Simulation summary

When BiTeCl [P6_3mc] (+1.5% uniaxial strain along [0001]) is calculated with LDA, the average volume per atom is 30.8 A^3/atom. When Mn3Co3Pt2 [P4mm] (-2% biaxial strain in the (001) plane) is calculated with r2SCAN (remark: not the ground state), the average volume per atom is 13.4 A^3/atom. When In2GaPAs2 [Imm2] is calculated with revPBE, the average volume per atom is 27.6 A^3/atom. We ran PBE on ZrSiC2 [P3m1] and found that its average volume per atom is 13.4 A^3/atom. We ran PBEsol on TaNb4C5 [C2/m] and found that its average volume per atom is 11.0 A^3/atom. When PbSbAsO6 [P-31c] (-1.2% biaxial strain in the (0001) plane) is calculated with PBEsol, the average volume per atom is 13.6 A^3/atom. We ran PBEsol on HfGeO4 [R-3m] and found that its average volume per atom is 9.9 A^3/atom. When HfGeO4 (I41/a) is measured, the volume is 10.34 Å³/atom (diffraction). We ran MACE-MPA-0 (machine-learned potential) on Mg2GeSnN4 [Pc] (+1% biaxial strain in the (001) plane) and found that its average volume per atom is 13.5 A^3/atom. We ran SevenNet-0 (machine-learned potential) on ilmenite MgSnO3 (+0.75% uniaxial strain along [0001]) and found that its average volume per atom is 11.8 A^3/atom. We ran PBE on Sc2In3YN6 [Cm] and found that its average volume per atom is 12.8 A^3/atom. We ran r2SCAN on 2H-Ge and found that its average volume per atom is 22.9 A^3/atom. Experiment gives Ge (Fd-3m) a volume of 22.63 Å³/atom (298 K, diffraction). When MnNbSi2 [P2_1] is calculated with PBEsol, the average volume per atom is 13.6 A^3/atom. We ran PBE on Sc4Co4Ge5Si2 [I4/mmm] and found that its average volume per atom is 14.9 A^3/atom. We ran PBE on HgZn4S3Se2 [R3m] and found that its average volume per atom is 23.3 A^3/atom. We ran PBE on Ag5CuSn2 [Pm] (+3% uniaxial strain along [100]) and found that its average volume per atom is 18.8 A^3/atom. We ran PBE on Hf4WC5 [R-3m] (+1.6% uniaxial strain along [0001]) and found that its average volume per atom is 12.0 A^3/atom. When rutile VO2 is calculated with PBEsol, the average volume per atom is 9.6 A^3/atom. Experiment gives VO2 (P42/mnm) a volume of 9.77 Å³/atom (diffraction). When Ti3VAl2C2 [P3m1] (+1% biaxial strain in the (0001) plane) is calculated with PBEsol, the average volume per atom is 13.3 A^3/atom. We ran Stillinger-Weber (force field) on Hg2SSe [P3m1] (-1.2% biaxial strain in the (0001) plane) and found that its average volume per atom is 26.2 A^3/atom. We ran PBEsol on Ti2NbCN2 [Immm] and found that its average volume per atom is 9.9 A^3/atom. When PbSi4C5 [R3m] (-3.6% biaxial strain in the (0001) plane) is calculated with GFN1-xTB (tight binding), the average volume per atom is 11.6 A^3/atom. We ran PBEsol on PbFCl [P6_3/mmc] and found that its average volume per atom is 20.4 A^3/atom. Measurements on PbFCl (P4/nmm) find a volume of 20.31 Å³/atom (diffraction). We ran r2SCAN on ZrAg5Sn2 [Pmm2] and found that its average volume per atom is 19.6 A^3/atom. When wurtzite-derived BeSiN2 is calculated with MACE-MPA-0 (machine-learned potential), the average volume per atom is 8.5 A^3/atom. Measurements on it find a volume of 8.36 Å³/atom (diffraction). When NbZrTaS6 [P3m1] is calculated with PBE, the average volume per atom is 18.1 A^3/atom. When LiCoAl2 [Fm-3m] is calculated with r2SCAN, the average volume per atom is 12.3 A^3/atom. We ran SevenNet-l3i5 (machine-learned potential) on HfSnO4 [P21/c] (+2% uniaxial strain along [001]) and found that its average volume per atom is 12.8 A^3/atom. We ran PBE on Hf2S3O [P2_1] (-2.4% biaxial strain in the (001) plane) and found that its average volume per atom is 18.6 A^3/atom. We ran PBEsol on NaBS2 [R3m] and found that its average volume per atom is 17.4 A^3/atom. Measurements on NaBS2 (R-3c) find a volume of 20.65 Å³/atom (diffraction). When tetragonal BaTiO3 [P4mm] is calculated with vdW-DF-cx, the average volume per atom is 12.8 A^3/atom. Experimentally, it has a volume of 12.81 Å³/atom (298 K, diffraction). We ran Stillinger-Weber (force field) on zincblende CdSe (-0.75% biaxial strain in the (111) plane) and found that its average volume per atom is 27.4 A^3/atom. In experiments on unstrained CdSe (P63mc), the volume is 28.05 Å³/atom (diffraction). When orthorhombic tridymite (SiO2) [C2221] (-2.4% uniaxial strain along [100]) is calculated with Tersoff (force field), the average volume per atom is 15.4 A^3/atom. In the lab, unstrained SiO2 (C2221) shows a volume of 15.08 Å³/atom (diffraction).